Simulation summary

Compound, Space group, Functional, Average volume per atom [Å^3/atom], measured
SrN₂, No. 139, HSE, 15.5, -
CaEu₂WO₆, No. 12, r²SCAN, 13.7, -
AlPO₄, No. 5, r²SCAN, 23.6, "AlPO4 (P3221): volume = 12.88 Å³/atom (298 K, diffraction)"
elpasolite Rb₂NaYbF₆, -, GGA-PBEsol, 17.0, -